{"formula": "GaAl5P5As", "sg": "Pm, no. 6", "case": "point defect Sn_P (site 3 of 5), 1 in 10", "xc": "r2SCAN meta-GGA", "lattice parameter along the a axis [Å]": 6.727, "unit cell dimension b [Å]": 3.948, "unit-cell parameter c [Å]": 9.742, "average nearest-neighbor distance at the 4-coordinate dopant site [Å]": 2.587, "relative variation of the volume per atom [%]": 3.244}
{"formula": "CuWO4", "sg": "P21/c", "case": "Ta substituting for W, 1 in 4", "lab value": "undoped CuWO4 (triclinic, wolframite-related, P-1): band gap = 2.3 eV (300 K, optical absorption)", "xc": "HSEsol", "remark": "not the ground state", "calculated largest energy gap near the Fermi level [eV]": 0.791, "calculated gap between the highest occupied and lowest unoccupied levels [eV]": 0.791, "total spin moment per cell [μ_B]": 5, "maximum atom-resolved spin moment [μ_B]": 1.071}
{"formula": "Cs4PdPtTe4", "sg": "C2/m, no. 12", "xc": "GGA-PBEsol", "formation enthalpy [eV per atom]": -0.82}
{"formula": "Ta3Te4", "sg": "P63/m", "case": "(0001) surface, 5.3 Å film", "xc": "r2SCAN meta-GGA", "surface energy per unit area [J/m^2]": 0.69}